Calculated properties

At the PBEsol level, NaBiS₂ in R3̄m, rhombohedral (remark: without LO-TO splitting) shows a top optical phonon of 253 cm⁻¹.

Experiment gives Si0.75Ge0.25 (diamond-type random alloy, Fd-3m) a highest zone-centre phonon of 502 cm⁻¹ (film, 300 K, Raman scattering). According to GFN1-xTB (tight binding), GeSi₃ in Pmc2₁, orthorhombic (remark: without LO-TO splitting) has a top optical phonon of 436 cm⁻¹.